According to hybrid DFT (HSE06), ordered Ge0.125Si0.875(100) surface (No. 215) (terminated by 2 Si over 2 Si and 2 Si, from the bulk band edges) has an ionization energy of 5.1 eV.
At the hybrid DFT (HSE06) level, the (100) surface of BiCuPdS3 (P212121) (ending in Bi over half a plane of S, Bi, Cu, 2 Pd, Cu and 6 S, from the bulk band edges) shows an ionization energy of 4.4 eV.
At the hybrid DFT (HSE06) level, TaCrGaO6(110) surface (No. 102) (terminated by 3 O over Ga2Cr2Ta2O6, from the bulk band edges) shows an ionization energy of 7.9 eV.
According to DFT (r2SCAN), the (0001) surface of InNbO3 (R-3) (ending in In over 3 O, from the bulk band edges) has an ionization energy of 4.4 eV.
According to hybrid DFT (HSE06), brownmillerite GaFeCa2O5(001) surface (terminated by 2 O over O, from the bulk band edges) has an ionization energy of 6.3 eV.
At the hybrid DFT (HSE06) level, SnMn2Sr2O8(31-1) surface (No. 12) (terminated by 2 O over Mn, from the bulk band edges) shows an ionization energy of 6.7 eV.
According to DFT (r2SCAN), ordered BaHf0.125Ti0.875O3(110) surface (No. 107) (terminated by half a plane of O over Ba4Ti4O4, from the bulk band edges) has an ionization energy of 5.3 eV.
According to DFT (r2SCAN), the (101) surface plane of hafnon (HfSiO4) (terminated by Hf over 2 O, from the bulk band edges) has an ionization energy of 6.5 eV.
According to r2SCAN+U, ScNiSr3O6(001) surface (No. 15) (terminated by half a plane of Ni over O, from the bulk band edges) has an ionization energy of 4.8 eV.
At the DFT (r2SCAN) level, Sr2MgB2O6(20-1) surface (No. 12) (terminated by BO over Sr, from the bulk band edges) shows an ionization energy of 6.0 eV.
According to hybrid DFT (HSE06), C-type Sc2O3(111) surface (terminated by 3 O over 3 O and 3 O, from the bulk band edges) has an ionization energy of 7.5 eV.
At the DFT (r2SCAN) level, CuLuS2(10-12) surface (No. 156) (terminated by S over Lu, from the bulk band edges) shows an ionization energy of 4.9 eV.
At the DFT (r2SCAN) level, Al2MnSe3S(001) surface (No. 1) (terminated by half a plane of Al over SeS, from the bulk band edges) shows an ionization energy of 7.3 eV.
According to hybrid DFT (HSE06), In2CuAgS4(102) surface (No. 82) (terminated by S over AgCuIn2S3, from the bulk band edges) has an ionization energy of 6.0 eV.
At the DFT (r2SCAN) level, the (10-11) surface of SrTiO3 (R-3c) (ending in half a plane of SrO over O, from the bulk band edges) shows an ionization energy of 6.2 eV. In experiments on SrTiO3 (cubic perovskite, Pm-3m), the ionisation energy is 7.5 eV ((001) face, photoelectron spectroscopy).
At the hybrid DFT (HSE06) level, InCuSeS(101) surface (No. 24) (terminated by S over In, from the bulk band edges) shows an ionization energy of 5.9 eV.
According to hybrid DFT (HSE06), the (111) surface of In3GaO6 (Ia-3) (ending in 3 O over 3 O and 6 O, from the bulk band edges) has an ionization energy of 7.5 eV.
At the hybrid DFT (HSE06) level, Bi2AsS2(20-1) surface (No. 12) (terminated by Bi over S, from the bulk band edges) shows an ionization energy of 4.2 eV.
According to DFT (r2SCAN), Al4MgO7(110) surface (No. 15) (terminated by O over Al, from the bulk band edges) has an ionization energy of 7.2 eV.
According to hybrid DFT (HSE06), Y3Si2O8Cl(110) surface (No. 62) (terminated by 2 O (out of O3Cl) over OCl (out of O3Cl) and O, from the bulk band edges) has an ionization energy of 8.5 eV.
At the DFT (r2SCAN) level, SrB4O7(010) surface (No. 31) (terminated by 2 O over 2 B and SrO, from the bulk band edges) shows an ionization energy of 7.0 eV.
According to DFT (r2SCAN), CuGd2RbS4(001) surface (No. 63) (terminated by RbCuS over S, from the bulk band edges) has an ionization energy of 4.0 eV.
At the DFT (r2SCAN) level, TiMg4N4(-221) surface (No. 2) (terminated by TiMg4N4 over TiMg4N4, from the bulk band edges) shows an ionization energy of 4.2 eV.
At the hybrid DFT (HSE06) level, the (112) surface of Si2BAs (I-42d) (ending in Si over Si and BAs, from the bulk band edges) shows an ionization energy of 5.5 eV.
According to hybrid DFT (HSE06), beta-TaLi3O4(110) surface (terminated by Li2O2 over Li, from the bulk band edges) has an ionization energy of 7.0 eV.
According to DFT (r2SCAN), MgBF5(010) surface (No. 15) (terminated by 2 F over B, from the bulk band edges) has an ionization energy of 10.4 eV.
According to hybrid DFT (HSE06), VTe4(100) surface (No. 124) (terminated by Te over Te and V, from the bulk band edges) has an ionization energy of 4.7 eV.
According to DFT (r2SCAN), the (110) surface of Gd2Ru2O7 (Fd-3m) (ending in half a plane of O over half a plane of GdRu, half a plane of O and GdRuO3, from the bulk band edges) has an ionization energy of 4.3 eV.
At the r2SCAN+rVV10 level, Sb2Se3(10-1) surface (No. 11) (terminated by Se over SbSe2, from the bulk band edges) shows an ionization energy of 4.8 eV. When Sb2Se3 (orthorhombic, Pbnm setting, Pnma) is measured, the ionisation energy is 5.13 eV ((100) face, XPS valence band edge and secondary electron cut-off).
According to hybrid DFT (HSE06), ScSr3Sb3(010) surface (No. 14) (terminated by Sb over Sr, half a plane of Sr, half a plane of Sr and ScSb2, from the bulk band edges) has an ionization energy of 4.1 eV.
According to DFT (r2SCAN), TiLu2O5(001) surface (No. 62) (terminated by O over Lu, from the bulk band edges) has an ionization energy of 6.2 eV.
At the r2SCAN+U level, SnMnZnF6(10-12) surface (No. 163) (terminated by 2 F over F, from the bulk band edges) shows an ionization energy of 6.0 eV.